DFT results

Experiment gives VO (Fm-3m) a density of 5.76 g/cm³ (cubic, defect NaCl type) and a = 4.12 Å (diffraction). When rocksalt vanadium monoxide [Fm-3m] is calculated with r2SCAN (remark: not the ground state; doubtful), the ρ_calc is 6.129 g/cm³, the nearest-neighbor distance averaged over all atoms is 2.085 angstrom, the lattice parameter a is 4.171 angstrom and the ⟨d⟩ from the O site to its 6 NNs is 2.085 angstrom. When CGe2Hf2Sn [P3m1] is calculated with rev-vdW-DF2, the computed electronic band gap is 0.00 eV. When AlN4P3 [Pmm2] is calculated with LDA, the V/N is 11.1 A^3/atom. We ran HSE06@PBE on α-NaS [P-62m] (at 1 GPa) and found that its computed E_g^dir is 2.814 eV. We ran PBE on Al2C4Nb3Ti3 [P-3m1] (+2% biaxial strain in the (0001) plane) and found that its average DOS within approximately ±0.4 eV of the Fermi level is 0.320 states/eV per atom. When Ag2AlCo2GaO6 [Pmm2] (+2.4% biaxial strain in the (001) plane) is calculated with PBE (remark: not the ground state), the V/N is 12.0 A^3/atom. We ran PBEsol on Ge2Sc2Se2Te3 [Cm] and found that its V/N is 26.0 A^3/atom. When CdHg4InSr2 [R-3m] is calculated with WC (remark: doubtful: it includes the strain energy of another functional's geometry), the ΔE_f is -0.46 eV/atom.